[GFN1-xTB (tight binding)] WMoSe₄, nanosheet: computed direct gap E_g,dir = 1.641 eV
[GFN1-xTB (tight binding)] AlB₅As₆ in Pm (remark: doubtful: the gap is so narrow that the bands may be inverted): electron band mass = 0.32 m₀
[MACE-MPA-0 (machine-learned potential)] wurtzite InN in P6₃mc, -1.2% biaxial strain in the (11-20) plane: average volume per atom = 15.9 Å³ per atom; vs measured: unstrained InN (P63mc): volume 15.39 Å³/atom (diffraction)
[HSE06@PBE] KLuS₂ in R-3m: computed band gap = 3.42 eV; vs measured: optical gap 4.03 eV (at room temperature, by photoluminescence excitation, on Eu-doped single-crystalline platelets)
[MEAM (force field)] one-dimensional long-period superstructure PdCu₃ in P4/mmm: average volume per atom = 12.0 Å³ per atom; vs measured: PdCu3 (P4mm): volume 12.61 Å³/atom (diffraction)
[r2SCAN+rVV10] GdAlO₃ in P3m1: magnetic moment per atom = 1.40 μB per atom
[SevenNet-l3i5 (machine-learned potential)] VCrRu₂N₄ in P3m1 (remark: doubtful: it relaxed to a cell whose proportions differ from the given one's by over 8%): average volume per atom = 10.3 Å³ per atom
[WC] collapsed tetragonal CaFe2As2 in I4/mmm, -1.6% biaxial strain in the (110) plane: mean density of states in a window of roughly ±0.2 eV centred on E_F = 0.485 states/eV per atom
[PET-MAD-S 1.6 (machine-learned potential)] KSrN in P4₂/mmc (remark: doubtful: the cell is unstable against strain in DFT): c11 = 87.60 GPa, c12 = 41.02 GPa, c13 = 0.34 GPa, c33 = 52.14 GPa, c44 = -38.84 GPa
[LAK] Ta₄Ru₂N₃ in C2/m, +0.75% biaxial strain in the (001) plane: computed band gap = 0.00 eV
[PBEsol] La₃TiAl₂O₉ in Cmmm: mean density of states in a window of roughly ±0.4 eV centred on E_F = 0.258 states/eV per atom, electron spin polarization in an energy window around E_F = 32.06 %
[SevenNet-l3i5 (machine-learned potential)] Sr2TiSnO6 in P4/mmm: heat of formation = -2.66 eV per atom